Calculated properties

[DFT (LDA)] NaAlGe [P4/nmm]: longitudinal speed of sound = 4.70 km/s, transverse speed of sound = 2.65 km/s, Debye temperature = 321 K
[DFT-PBE] spinel FeCr2S4 [Fd-3m]: longitudinal speed of sound = 5.87 km/s, transverse speed of sound = 3.19 km/s, Debye temperature = 409 K; vs experimental value: Debye temperature = 250 K (cubic spinel, Moessbauer Debye temperature, Moessbauer spectroscopy)
[DFT-r2SCAN] filled skutterudite EuRu4Sb12: longitudinal speed of sound = 4.54 km/s, transverse speed of sound = 2.50 km/s, Debye temperature = 286 K; vs experimental value: Debye temperature = 262 K (filled skutterudite, single crystal, calorimetric, fitted together with an Einstein mode)
[r2SCAN+rVV10] La2O2(SO4) [C2/c]: longitudinal speed of sound = 5.64 km/s, transverse speed of sound = 2.82 km/s, Debye temperature = 393 K; vs experimental value: Debye temperature = 360 K (powder, calorimetric, common value for Y, La, Eu compounds, ±50 K)
[BLYP] C16 Zr2Ni [I4/mcm]: longitudinal speed of sound = 4.29 km/s, transverse speed of sound = 1.36 km/s, Debye temperature = 167 K; vs experimental value: longitudinal speed of sound = 4.3 km/s (tetragonal CuAl2-type, 300 K, ultrasonic sound velocity), transverse speed of sound = 1.801 km/s (tetragonal CuAl2-type, 300 K, ultrasonic sound velocity), Debye temperature = 240 K (polycrystal, calorimetric, relaxation calorimetry)
[AM05] D03 Fe3Si: longitudinal speed of sound = 6.99 km/s, transverse speed of sound = 3.85 km/s, Debye temperature = 574 K; vs experimental value: Debye temperature = 477 K
[PBE+U] HgCr2Se4 [Fd-3m]: longitudinal speed of sound = 3.76 km/s, transverse speed of sound = 1.90 km/s, Debye temperature = 219 K; vs experimental value: Debye temperature = 540 K (spinel, high temperature range)
[BLYP] Ni2ZrSn [Fm-3m]: longitudinal speed of sound = 4.60 km/s, transverse speed of sound = 2.05 km/s, Debye temperature = 267 K; vs experimental value: Debye temperature = 318 K (Heusler)
[vdW-DF3-opt2] perovskite SmCrO3: longitudinal speed of sound = 6.55 km/s, transverse speed of sound = 3.53 km/s, Debye temperature = 522 K
[rVV10] 1T-NiTe2: longitudinal speed of sound = 3.35 km/s, transverse speed of sound = 1.75 km/s, Debye temperature = 194 K
[optB88-vdW] cubic Laves phase HfV2: longitudinal speed of sound = 4.00 km/s, transverse speed of sound = 0.556 km/s, Debye temperature = 74.6 K; vs experimental value: Debye temperature = 190 K (calorimetric, low-temperature specific heat)
[DFT-PBEsol] Yb [Fm-3m]: longitudinal speed of sound = 2.04 km/s, transverse speed of sound = 1.14 km/s, Debye temperature = 103 K; vs experimental value: Yb (fcc, Fm-3m): longitudinal speed of sound = 1820 m/s, or 1.82 km/s; Yb (phase not stated): Debye temperature = 118 K (low-temperature value)
[DFT (LDA)] GdAgGe [P-62m]: longitudinal speed of sound = 4.28 km/s, transverse speed of sound = 2.41 km/s, Debye temperature = 294 K
[BLYP] gamma′-Ni3Al [Pm-3m]: longitudinal speed of sound = 5.97 km/s, transverse speed of sound = 3.16 km/s, Debye temperature = 456 K; vs experimental value: Debye temperature = 467 K (Cu3Au type, calorimetric, from fit over 10 to 15 K, heat capacity)
[revPBE+D3] LaNiC2 [Amm2]: longitudinal speed of sound = 6.09 km/s, transverse speed of sound = 3.49 km/s, Debye temperature = 481 K; vs experimental value: Debye temperature = 445 K (orthorhombic Amm2, calorimetric, low-temperature specific heat)
[DFT-PBE] skutterudite IrSb3: longitudinal speed of sound = 4.45 km/s, transverse speed of sound = 2.58 km/s, Debye temperature = 288 K; vs experimental value: longitudinal speed of sound = 4675 m/s (skutterudite, 298 K, ultrasonic), transverse speed of sound = 2717 m/s (skutterudite, 298 K, ultrasonic), Debye temperature = 303 K (skutterudite)